Ta2Pt in I4/mcm by GGA-PBEsol -> volume per atom 17.3 Å3/atom
L12 FeNi3 by GGA-PBEsol -> volume per atom 10.6 Å3/atom; vs experiment: volume = 11.14 Å³/atom (diffraction)
orthorhombic AlAgSeS in #24 by r²SCAN -> volume per atom 22.8 Å3/atom
orthorhombic Pd3CuTa6 in #38 by r²SCAN -> volume per atom 16.5 Å3/atom
monoclinic FeMn3ScLuC4 in #5 by GGA-PBEsol -> volume per atom 10.6 Å3/atom
cubic Zn3BeS4 in #215 by r²SCAN -> volume per atom 18.2 Å3/atom
tetragonal AgMg2Ca3 in #123 by r²SCAN+D3(BJ) -> volume per atom 28.3 Å3/atom
Cu2ZrTe3 in C2/m by r²SCAN+D3(BJ) -> volume per atom 24.7 Å3/atom
hexagonal Sn2MnY6 in #189 by r²SCAN -> volume per atom 28.7 Å3/atom
orthorhombic Ni2PdB in #63 by GGA-PBEsol -> volume per atom 10.1 Å3/atom
cubic SnNi2Yb in #221 by r²SCAN (remark: doubtful) -> volume per atom 16.8 Å3/atom; vs experiment: SnNi2Yb (Fm-3m): volume = 16.04 Å³/atom (diffraction)
monoclinic CdBa2B2O6 in #12 by GGA-PBEsol -> volume per atom 13.4 Å3/atom
monoclinic Pt3Co7 in #12 by SevenNet-0 (machine-learned potential) -> volume per atom 12.5 Å3/atom
hexagonal Cr3Hf3As2P in #174 by r²SCAN+rVV10 -> volume per atom 14.8 Å3/atom
monoclinic In5CP2N2 in #12 by r²SCAN -> volume per atom 16.2 Å3/atom
monoclinic EuI2 in #14 by GGA-PBEsol -> volume per atom 38.6 Å3/atom; vs experiment: volume = 41.04 Å³/atom (diffraction)